Computed values

Ca2MgPtPd (Imm2), (100) surface, 8.7 Å film / DFT-PBE / mean nearest-neighbor separation 2.737 Å / distance between the top and bottom atomic planes of the slab 6.676 Å / separation of the closest pair of atoms 2.593 Å
CeOS (P3m1, trigonal), V_O⁰ defect (site 2 of 3), 36-atom cell, from the pure elements / DFT-PBEsol / formation energy 4.77 eV
(100) NbVO₅ surface (Pmn2₁, orthorhombic), 9.3 Å film / SevenNet-l3i5 (machine-learned potential) / surface energy σ 0.55 J/m²
copper iron tin sulphide (Fmm2, orthorhombic), Al_Sn defect, 1 in 4 / DFT (r2SCAN) / calculated max. energy gap near E_F 0.264 eV / calculated E_gap (HOMO-LUMO) 0.000 eV; vs expt.: undoped Cu2FeSnS4 (I-42m): band gap = 1.3 eV
Ag2AlGaAs2I2 (C2), (100) surface, 12.3 Å film / HSE06@PBE / conduction band minimum below the vacuum level 3.85 eV
FeCoNi, film, in (010) orientation,, about 9 Å thick (on the ordered crystal's own axes) / DFT-PBE / DOS within ~0.2 eV of E_F 1.173 states/eV per atom / spin polarisation near the Fermi level -70.76 % / largest atomic spin magnetic moment 2.837 μ_B
gallium monosulfide (P6̄m2, hexagonal) / PBE+D3(BJ) / volume 21.7 A^3/atom; vs expt.: GaS (P63/mmc): volume = 21.57 Å³/atom (diffraction)
(010) Li₃Al₂GaO₆ surface (C2/m, monoclinic), 4.3 Å film / HSE06@PBE / conduction band minimum below the vacuum level 2.69 eV